Calculated properties

Calculations on cubic CaAcZn2 (Fm-3m) with GGA-PBEsol yield a volume of 26.2 Å³ per atom.

Calculations on rhombohedral AgCN (R3m) with r2SCAN+rVV10 yield a volume of 16.7 Å³ per atom.

Calculations on tetragonal Ba3Mo2O7 (I4/mmm) with HSEsol yield a volume of 14.3 Å³ per atom.

With r2SCAN+U, we obtain for triclinic CuMgP2O7 (P-1) a volume of 10.7 Å³ per atom.

With HSE06+D3, we obtain for geikielite (MgTiO3) a volume of 9.9 Å³ per atom. Measurements on MgTiO3 (R-3) find a volume of 10.25 Å³/atom (diffraction).

Calculations on orthorhombic Ag2S3 (Fdd2) with HSEsol yield a volume of 23.1 Å³ per atom.

With r²SCAN, we obtain for orthorhombic SrZnSnSe4 (Ama2) a volume of 28.6 Å³ per atom.

With r²SCAN, we obtain for orthorhombic VReO4 (Cmmm) a volume of 10.4 Å³ per atom.

Calculations on orthorhombic Nb2Ge (Pnma) with r²SCAN yield a volume of 17.1 Å³ per atom.

Calculations on hexagonal NaRh6As4 (P-6m2) with r²SCAN yield a volume of 15.3 Å³ per atom.

Calculations on hexagonal SrIn2Bi2 (P63/mmc) with r2SCAN+rVV10 yield a volume of 35.5 Å³ per atom.

With r²SCAN, we obtain for CaCu5-type GdFe5 (P6/mmm) a volume of 15.1 Å³ per atom. As measured, it has a volume of 14.36 Å³/atom (diffraction).

Calculations on rhombohedral Ta2W5 (R-3m) with r²SCAN yield a volume of 16.4 Å³ per atom.

With r²SCAN, we obtain for cubic Y3AlN (Pm-3m) a volume of 21.7 Å³ per atom.

With r²SCAN, we obtain for orthorhombic Au5ZnGa (Cmcm) a volume of 17.3 Å³ per atom.

With r2SCAN+U, we obtain for monoclinic MgFeSi2O6 (C2/c) a volume of 11.1 Å³ per atom.